Calculated properties

| formula | symmetry | system | theory | remark | result | experimental value |
|---|---|---|---|---|---|---|
| PdSe2Br2Cl4 | P-1 | at 6 GPa | HSE06+D3 | doubtful: the cells may differ in a second way, such as a distortion that only some of them made, so their differences needn't come from the stated change | lowest optical phonon at the zone centre (negative if imaginary) 59.17 cm⁻¹ | - |
| YTiAl | P4/nmm | - | MACE-MPA-0 (machine-learned potential) | - | volume 22.7 Å³ per atom | - |
| Ga2Al3P5 | C2 | - | PBEsol | - | bulk modulus 86 GPa | - |
| Hf2InN | P63/mmc | - | MACE-MPA-0 (machine-learned potential) | - | shear modulus (Hill average) 78.86 GPa; Young's modulus (Hill average) 202.1 GPa; elastic constant C11 238.8 GPa; elastic constant C12 81.33 GPa; elastic constant C13 119.5 GPa; elastic constant C33 283.8 GPa | - |
| CaInAlSe4 | I-4 | - | RS-DDH | - | theoretical band gap 3.60 eV | - |
| In4GaPAs4 | Imm2 | - | r2SCAN+SOC | - | volume 26.7 Å³ per atom | - |
| Pt3SeS3Te2 | P3m1 | +1.2% biaxial strain in the (0001) plane | HSE06+D3(BJ) | - | theoretical band gap 0.00 eV | - |
| HgAlInSe4 | I-4 | - | PBEsol | - | volume 27.1 Å³ per atom | - |
| LiSr2CuO4 | P4/mmm | - | PBEsol | - | volume 12.9 Å³ per atom | - |
| Ti4WMo3C4 | R3m | - | r2SCAN | - | density 7.794 g/cm³; mean distance to the nearest neighbour 2.090 Å; lattice constant a 5.952 Å; lattice constant c 14.82 Å; mean distance from the W site to its 3 nearest neighbours 2.096 Å | - |
| CaSn2Te3 | P-3m1 | - | PBEsol on HSE06 bands + SOC | - | electron mobility at 300 K (mean over directions) 269.0 cm²/(V s); electron mobility at 300 K (in the basal plane) 343.7 cm²/(V s); electron mobility at 300 K (along c) 119.6 cm²/(V s); hole mobility at 300 K (mean over directions) 418.1 cm²/(V s); hole mobility at 300 K (in the basal plane) 502.1 cm²/(V s); hole mobility at 300 K (along c) 250.3 cm²/(V s) | - |
| NbRuIrCo | Pmmm | - | vdW-DF-C09 | - | theoretical band gap 0.00 eV | - |
| hexagonal VSi2 | - | - | PBEsol | - | volume 12.4 Å³ per atom | volume 12.82 Å³/atom (diffraction) |
| BaLaPd6Au4 | Immm | - | r2SCAN | - | elastic Debye temperature 243.9 K | - |
| CsCl-type KH | - | -2.4% biaxial strain in the (001) plane | optPBE-vdW | - | lowest optical phonon at the zone centre (negative if imaginary) 451.4 cm⁻¹ | - |
| Fe3Al2Pb | P-6m2 | - | r2SCAN | without LO-TO splitting | highest zone-center phonon 357 cm⁻¹ | - |
| CsTlK2I4 | P2/m | - | LDA | - | shear modulus (Hill average) 6.94 GPa; Young's modulus (Hill average) 18.26 GPa; Poisson's ratio (Hill average) 0.316; longitudinal speed of sound in a polycrystal 2.403 km/s; transverse speed of sound in a polycrystal 1.246 km/s | - |
| Pb6CdSe7 | I4/mmm | - | PBEsol | - | formation energy -0.52 eV per atom | - |
| Ba2CaV2O8 | R-3m | on the lattice of Ba2SrV2O8 | DD-r2SCANH | - | theoretical band gap 6.81 eV | - |
| Sr3Ca3GeO8 | C2/m | +3% biaxial strain in the (001) plane | PBEsol | - | volume 15.8 Å³ per atom | - |
| beta-GaS | P63/mmc | +1.12% shear strain between [1-100] and [11-20] | rSCAN | - | theoretical smallest direct gap 2.256 eV | unstrained GaS (P63/mmc): smallest direct gap 2.79 eV (powder, diffuse reflectance) |
| CaCd2Ag2 | I4/mmm | on the lattice of CaAu2Ag2 | r2SCAN | - | resistivity times mean free path, ρλ (along c) 10.10 10⁻¹⁶ Ω m² | - |
| GaAl2BN4 | I-42m | -3% biaxial strain in the (001) plane | PET-OMAD-S (machine-learned potential) | - | mean lattice thermal conductivity at 300 K 88.69 W/(m K); lattice thermal conductivity across the c axis at 300 K 94.84 W/(m K); lattice thermal conductivity along the c axis at 300 K 76.38 W/(m K); mean lattice thermal conductivity at 300 K with a single isotope of each element 93.52 W/(m K) | - |
| In2O3 | P63/mmc | - | PBEsol | - | volume 13.5 Å³ per atom | In2O3 (R-3c): volume 12.61 Å³/atom (diffraction) |